Computed values

Experimentally, In0.5Ga1.5O3 (alloy, monoclinic beta-Ga2O3 type (dominant), C2/m) has a band gap of 4.55 eV (film). At the PBEsol level, InGa3O6 (Cm) shows a calculated minimum direct band gap of 1.239 eV.